compound, space group, system, lab value, theory, remark, result
monoclinic MgSnGeO3, Cm, -, -, LDA, -, volume 15.2 Å³/atom
rhombohedral CuInSn, R-3m, "neutral H interstitial (H_{i}), 24-atom cell", -, r2SCAN+rVV10+SOC, -, density of states within about 0.4 eV of the Fermi level 0.323 states/eV per atom
alpha-nickel(II) molybdate, -, -, "ordered moment = 1.45 μB (for Ni, 1.5 K, neutron powder diffraction)", vdW-DF-cx, -, largest spin moment on one atom 1.523 μB
monoclinic V5Pd7(100) surface, C2/m, 12.2 Å film, -, PBEsol, -, work function 4.54 eV
rhombohedral Sc4Au3In(11-20) surface, R-3m, 4.8 Å film, -, SOGGA, -, density of states within about 0.2 eV of the Fermi level 1.096 states/eV per atom
monoclinic InAl2P2Sb, Cm, -, -, MS1, doubtful: it includes the strain energy of another functional's geometry, energy of formation -0.41 eV/atom
rock salt magnesium selenide, Fm-3m, "Sb substituting for Mg (Sb_{Mg}), 1 in 27", "undoped MgSe (zincblende, F-43m): band gap = 4.0 eV", r2SCAN+D3(BJ), -, calculated widest gap near the Fermi level 2.366 eV; calculated gap between filled and empty levels 0.000 eV
Cd6STe5, C222, "neutral Cd vacancy (next to 4 Te), 24-atom cell", -, WC, "doubtful: the moment doesn't fit the electron count, so bands are partly filled on this k-mesh", net spin moment of the cell 1.216 μB; largest spin moment on one atom 0.108 μB
orthorhombic Sr2Zn4AlSn3, C222, -, -, PBEsol, -, density of states within about 0.4 eV of the Fermi level 0.249 states/eV per atom
InGa4Sb5, Imm2, "(100) surface, 6.6 Å film", -, r²SCAN, -, ionization energy 4.82 eV
triclinic GaSn15Si12Ge20, P1, -, -, r²SCAN, -, density of states within about 0.4 eV of the Fermi level 0.092 states/eV per atom
NbGe2, P6422, "(0001) surface, 13.5 Å film", -, PBEsol, -, work function 4.27 eV
orthorhombic HgSe (mercury(II) selenide), Cmc21, -, HgSe (F-43m): volume = 28.07 Å³/atom (diffraction), PBEsol, -, volume 28.9 Å³/atom
BaLaZn2Si2, P-3m1, -, -, MS-PBEl, doubtful: it includes the strain energy of another functional's geometry, energy of formation -0.48 eV/atom
Mo2CuAl9, P312, "neutral Cu-on-Mo antisite (next to 9 Al and 3 Cu), 36-atom cell, from the pure elements", -, MACE-MPA-0 (machine-learned potential), -, defect formation energy 1.02 eV
Cd7ZnSe5Te3, P3m1, "Bi substituting for Se (site 3 of 5), 1 in 15", -, r²SCAN, "doubtful: the moment doesn't fit the electron count, so bands are partly filled on this k-mesh", calculated widest gap near the Fermi level 0.353 eV; calculated gap between filled and empty levels 0.000 eV
TaWGe2Si2, P4/mmm, -, -, HSE12s+SOC, -, density of states within about 0.2 eV of the Fermi level 0.185 states/eV per atom
monoclinic Na3Tl2Br5(100) surface, C2/m, 12.6 Å film, -, rev-vdW-DF2, -, electron affinity 3.11 eV
monoclinic Sc3InAl4N8, Pm, "O substituting for N (O_{N}) (site 3 of 8), 6.25% O", -, DD-r2SCANH, "doubtful: the moment doesn't fit the electron count, so bands are partly filled on this k-mesh", calculated widest gap near the Fermi level 2.315 eV; calculated gap between filled and empty levels 0.000 eV; net spin moment of the cell 0.500 μB; largest spin moment on one atom 0.146 μB
U2AsN2, P-3m1, "(11-20) surface, 3.8 Å film", -, optB86b-vdW+SOC, doubtful: it includes the strain energy of another functional's geometry, surface energy 1.65 J/m2
rhombohedral BaAuZnIn, R3m, "neutral Zn-on-Au antisite (Zn_{Au}), 32-atom cell, from the pure elements", -, HSE06, doubtful: it includes the strain energy of another functional's geometry, defect formation energy 0.87 eV
tetragonal Zr4PtCu(110) surface, P4/mmm, 7.0 Å film, -, r²SCAN, -, surface energy 1.82 J/m2
Cu2InAlO4, Pmma, "neutral In vacancy, 32-atom cell", -, mBEEF, -, net spin moment of the cell 3 μB; largest spin moment on one atom 0.289 μB
tetragonal Ca8Pt5Au, I-4, "Sc substituting for Ca (Sc_{Ca}) (3-fold site), 1 in 16", -, HSE06, doubtful: this method may have relaxed the cell to another structure than the given one, density of states within about 0.4 eV of the Fermi level 0.365 states/eV per atom